Calculated properties

Q: What does LDA give for ZnAlBS4 (I-4)?
A: The min. optical phonon freq. at Γ (imag. as negative) is 123.7 1/cm.

Task: estimate the GGA-PBEsol result for Se (C2, #5).
Answer: volume per atom 24.0 Å3/atom
In experiments on Se (P21/c), the volume is 29.25 Å³/atom (150 K, diffraction).

Q: What does PET-OMat-S (machine-learned potential) give for ordered Mg₀.₇₅Zn₀.₂₅O (Pmm2, #25)?
A: The volume per atom is 11.5 Å3/atom.

Task: estimate the mBEEF result for In₂O₃ (P6₃/mmc, #194) (external pressure of 6 GPa).
Answer: volume per atom 13.1 Å3/atom
In experiments on In2O3 (R-3c) at ambient pressure, the volume is 12.61 Å³/atom (diffraction).

Q: What does HSE06+D3(BJ) give for VWO₅ (P4/n, #85)?
A: The elastic stiffness c44 is 28.06 GPa, the maximum zone-centre vibrational frequency of the computational cell is 1064 1/cm, the maximum local spin moment is 0.757 Bohr magnetons and the Poisson's ratio (Voigt–Reuss–Hill average) is 0.091.

Task: estimate the r2SCAN+rVV10 result for PtPdSe₄ (P2₁/c, #14).
Answer: volume per atom 22.5 Å3/atom

Task: estimate the GGA-PBEsol result for ordered PbS₀.₃₇₅Se₀.₅Te₀.₁₂₅ (R3m, #160).
Answer: Voigt–Reuss–Hill shear modulus 30.54 GPa, polycrystalline Young's modulus (Hill) 77.23 GPa, elastic stiffness c11 93.71 GPa, elastic stiffness c12 28.24 GPa and elastic stiffness c13 42.60 GPa

Q: What does AM05 give for IrPdO₄ (Cmmm, #65) ((001) plane strained biaxially by +1.5%)?
A: The magnetization M is 0.00 μB/atom.

Q: What does GGA-PBEsol give for AgCuSb2 (Amm2)?
A: The compression modulus is 65 GPa.

Task: estimate the HSE result for PtCu2Al (F-43m).
Answer: DOS near EF (about ±0.2 eV) 0.251 states/eV per atom and Fermi velocity averaged over the Fermi surface 12.85 10⁵ m/s

Task: estimate the MACE-MPA-0 (machine-learned potential) result for ZrIr₂In (P4/mmm, #123).
Answer: volume per atom 17.3 Å3/atom

Task: estimate the HSE result for Hg2CuSbS4 (I-42m).
Answer: calculated min. direct gap 1.519 eV and harmonic mean of the directional hole effective masses 0.773 m0

Task: estimate the DD-RSH-CAM result for AgMn2InTe4 (I-42m) (+0.75% biaxial strain in the (001) plane).
Answer: calculated Eg 2.10 eV

Task: estimate the GGA-PBEsol result for Li2Al2Te3Se (C2).
Answer: electron effective mass m* 0.36 m0

Task: estimate the r2SCAN+rVV10 result for Ge₂S₃ (R-3, #148) (+1% strain applied along the [0001] axis).
Answer: strain energy 0.085 meV per atom and tension-positive uniaxial stress 0.108 GPa

Task: estimate the r²SCAN result for Sc₂HfTe₄ (Cmmm, #65) ((001) plane strained biaxially by +1%).
Answer: DOS near EF (about ±0.2 eV) 0.610 states/eV per atom, strain energy 1.877 meV per atom and avg. in-plane stress (+ = tension) 1.042 GPa